tetragonal cadmium gallium telluride (CdGa$_{2}$Te$_{4}$) (No. 121) | r2SCAN+rVV10 (remark: without LO-TO splitting) | ω$_{max}$(Γ) 227 1/cm; vs experiment: CdGa2Te4 (I-4): highest zone-centre phonon = 234 cm⁻¹ (Raman scattering)
cubic Sr$_{4}$Ga$_{3}$Al$_{3}$O$_{13}$ (No. 218) | DFT-r2SCAN (remark: without LO-TO splitting) | ω$_{max}$(Γ) 879 1/cm